Calculated properties

* NiFe2 [Fm-3m]: DFT (LDA) calculated band gap 0.00 eV
* Ti4CaP6O24 [R-3]: PBE0 calculated band gap 5.33 eV
* SnHfCa2O6 [Pmm2]: RPBE calculated band gap 3.35 eV
* cubic perovskite rubidium cadmium chloride: GW (G0W0@PBE) calculated band gap 3.50 eV
* CoRe2Si [F-43m]: RPBE calculated band gap 0.00 eV
* Zr2PbBaO6 [P4/mmm]: HSE06@PBE calculated band gap 4.67 eV
* cubic strontium titanate: GW (G0W0@PBE) calculated band gap 3.42 eV [measured: band gap 3.2 eV (bulk)]
* Zr2CaSrO6 [Cmmm]: hybrid DFT (HSE06) calculated band gap 4.81 eV
* TiFeLa2O6 [P4/mmm]: DFT-PBEsol calculated band gap 0.00 eV
* scandium tantalate [I4_1/a]: revTPSS calculated band gap 3.93 eV
* hexagonal Sb4GeTe7 [P-3m1]: hybrid DFT (HSE06) calculated band gap 0.50 eV [measured: Sb4GeTe7 (amorphous): optical gap 0.5 eV (film, optical transmission)]
* BST50 [P4/mmm]: GLLB-SC calculated band gap 3.74 eV [measured: Ba0.5Sr0.5TiO3 (alloy, Pm-3m): optical gap 3.05 eV (film, spin-coated at 5500 rpm on Si, annealed at 850 C, Tauc plot from reflectance)]
* Na4AsBr [I4/mmm], (001) biaxial strain, ε = -2%: DFT-PBE calculated band gap 0.00 eV
* PbMgLi2 [P6_3/mmc], +2.4% equibiaxial strain in (10-10), other strain components zero: DFT-PBEsol calculated band gap 0.00 eV
* lithium sodium sulfate [P6_3]: HSE06@PBE calculated band gap 6.57 eV
* platinum diselenide, 2D sheet, +1% in-plane uniaxial strain perpendicular to the shortest lattice vector, other dimensions fixed: GFN1-xTB (tight binding) calculated band gap 0.99 eV
* InGa3O6 [R3]: PBE0 calculated band gap 4.22 eV [measured: In0.5Ga1.5O3 (alloy, monoclinic beta-Ga2O3 type (dominant), C2/m): band gap 4.55 eV (film)]
* ZrHf2Se3Te3 [P3m1], (0001) biaxial strain, ε = +1%: PBE+D3(BJ) calculated band gap 0.00 eV
* tetragonal WSi2 [I4/mmm], +2% uniaxial strain along [001]: LDA (VWN) calculated band gap 0.00 eV [measured: WSi2 (hexagonal, P6222): band gap 0.4 eV (film, resistivity vs temperature)]
* B20 cobalt monosilicide [P2_13]: hybrid DFT (HSE06) calculated band gap 0.00 eV
* zinc telluride, +3% uniaxial deformation along [110]: PBE0@PBE calculated band gap 2.50 eV [measured: unstrained ZnTe (zincblende, F-43m): band gap 2.28 eV (300 K)]
* SiO2 [Pna21], -2.25% uniaxial strain along [001], other dimensions held: GLLB-SC calculated band gap 9.93 eV [measured: unstrained SiO2 (phase not stated): band gap 9.0 eV (300 K)]
* GeSc4Te7 [P-3m1]: optB88-vdW calculated band gap 0.58 eV
* sidorenkite (MnNa3CPO7): DFT (LDA) calculated band gap 1.92 eV